DFT results

Compound  Space group  System  Functional  Remark  Calculated band gap E_g [eV]  observed
β-NaS  P63/mmc, hexagonal  (11-20) surface, d_slab = 6.7 Å  r2SCAN  -  1.7  -
vacancy-ordered double perovskite Cl6Cs2Pt  -  -  GW (G0W0 from PBEsol)  -  4.3  optical gap = 2.16 eV (powder)
WSTe  P63mc  sheet, 5 layers  optB88-vdW  -  0.0  -
NaO2Sb  C2/c, monoclinic  (110) surface, d_slab = 9.2 Å  PBEsol  -  1.7  -
NaLiAg6I8  F-43m  -  HSE06  -  3.0  -
ordered In0.5Al0.5N  P3m1, trigonal  (11-20) surface, d_slab = 6.7 Å  HSE06@PBE  -  2.1  In0.5Al0.5N (alloy, wurtzite, P63mc): optical gap = 2.56 eV (film, sputtered on sapphire, degenerate n-type 10^20-10^21 cm-3, Burstein-Moss shifted)
GeN4Sn2  P21/m, monoclinic  (010) surface, d_slab = 8.3 Å  PBEsol  doubtful: the gap is so narrow that the bands may be crossed or inverted  0.1  -
cotunnite-type CaF2  -  (010) surface, d_slab = 5.3 Å  PBEsol  -  6.9  bulk CaF2 (Fm-3m): band gap = 11.6 eV (band edge from absorption shoulder above the 11.2 eV exciton peak, VUV optical spectroscopy)
MgSiO3  R3c  -  HSE06@PBE  -  7.0  MgSiO3 (enstatite, Pbca): band gap = 8.8 eV (300 K, normal-incidence specular reflectance)
MgAg2  -  (001) film, about 10 Å thick ({0001} on the underlying hexagonal axes), with Hg for the outermost Ag  PBE+D3  -  0.0  -
body-centered tetragonal OZn  -  (100) surface, d_slab = 8.3 Å  HSE06@PBE  -  2.9  bulk OZn (wurtzite, P63mc): band gap = 3.35 eV (300 K, direct)
AsGaILi  R3m, rhombohedral  (11-20) surface, d_slab = 6.2 Å  r2SCAN  -  1.1  -
GaIn2N6Sc3  C2/m, monoclinic  -  optB88-vdW  -  1.8  -
cubic Li3Sb  -  -  GLLB-SC  -  1.7  band gap = 1.25 eV (β)
Cl2ILi3  I4/mmm, tetragonal  (110) surface, d_slab = 11.0 Å  PBE0@PBE  -  6.5  -
Al3GaP4  Cm  (010) surface, 5.8 Å film  PBE  -  1.2  -
Al5P4As  R3m  -  HSEsol  -  1.9  -
tetragonal O3SrTi  -  (100) surface, d_slab = 5.6 Å  HSE06  -  4.7  bulk O3SrTi (perovskite, I4/mcm): band gap = 3.26 eV (single crystal, 3 K, optical absorption)
Hf2N5Ti2Zr  I4/mmm, tetragonal  -  PBEsol  -  0.0  -
Ta2O5  Cmmm  (010) surface, 12.9 Å film  PBE0@PBE  -  3.5  bulk Ta2O5 (phase not stated): band gap = 3.85 eV (crystalline)
vacancy-ordered double perovskite Cl6Cs2Te  -  -  HSE06@PBE  -  3.4  optical gap = 2.51 eV (powder, optical absorption edge)
CPbSiTe  R3m, rhombohedral  -  r2SCAN+rVV10  -  0.4  -
m-HfO2  -  (010) surface, d_slab = 10.3 Å  HSE06@PBE  -  3.3  bulk HfO2 (P21/c): band gap = 5.9 eV
α-cristobalite O2Si  -  (001) surface, d_slab = 7.0 Å  HSE06  -  5.3  bulk O2Si (quartz, P3121): band gap = 9.0 eV (approximate)